Computed values

* Sc₄Ni₂In₃Si (P2/m, No. 10): DFT (r2SCAN) volume 18.8 Å³/atom
* CsTiTe₂ (P3̄m1, No. 164): DFT (r2SCAN) volume 34.2 Å³/atom
* Sc2MoO5 (P42/m): DFT (r2SCAN) volume 11.6 Å³/atom
* Mg2BeO3 (Cmc21): DFT (r2SCAN) volume 8.7 Å³/atom
* Cu₄(SO₄)Se (P1̄, No. 2): r2SCAN+rVV10 volume 12.6 Å³/atom
* Bi₄Co₄Ga₄O₂₁ (P3̄, No. 147), NM calculation: r2SCAN+U+rVV10 volume 10.9 Å³/atom
* Ag2InSbO6 (P-1): r2SCAN+rVV10 volume 13.0 Å³/atom
* Pd₂TiO₆ (Cmmm, No. 65): r2SCANh volume 10.4 Å³/atom
* MgZrWN₄ (P1̄, No. 2), NM calculation: DFT (r2SCAN) volume 12.4 Å³/atom
* MnCu₇Al₂Si₂ (P2/c, No. 13): DFT (r2SCAN) volume 12.7 Å³/atom
* rutile-type chromium dioxide: DFT (r2SCAN) volume 9.4 Å³/atom; vs expt.: volume = 9.50 Å³/atom (diffraction)
* Ba₂ZnCoO₄ (Pmma, No. 51): r2SCAN+U volume 15.5 Å³/atom
* TiRu₃B₂ (Pnma, No. 62): DFT (r2SCAN) volume 11.2 Å³/atom
* Bi₂WTe₅ (R3̄m, No. 166): r2SCAN+rVV10 volume 31.9 Å³/atom
* FeS (P-62m): r2SCAN+rVV10 volume 14.8 Å³/atom; vs expt.: FeS (P-62c): volume = 15.10 Å³/atom (diffraction)
* ThCrSiN (P4/nmm, No. 129): DFT (r2SCAN) volume 18.5 Å³/atom
* MgCrC₂O₆ (C2/m, No. 12): r2SCAN+U+rVV10 volume 11.2 Å³/atom
* InReS3 (P-1): r2SCAN+rVV10 volume 21.8 Å³/atom
* SrCaAgF₅ (Cmcm, No. 63): DFT (r2SCAN) volume 14.6 Å³/atom
* ZrAg₃Si (P2₁/m, No. 11): DFT (r2SCAN) volume 17.5 Å³/atom
* CuMg3SbF5 (P4/nbm): r2SCAN+rVV10 volume 13.6 Å³/atom
* AgSbO3 (Pn-3): DFT (r2SCAN) volume 13.9 Å³/atom; vs expt.: AgSbO3 (Fd-3m): volume = 13.44 Å³/atom (298 K, diffraction)
* TaReB₄ (P6̄m2, No. 187): DFT (r2SCAN) volume 9.7 Å³/atom
* SrSc₃As₃ (R3m, No. 160): DFT (r2SCAN) volume 24.3 Å³/atom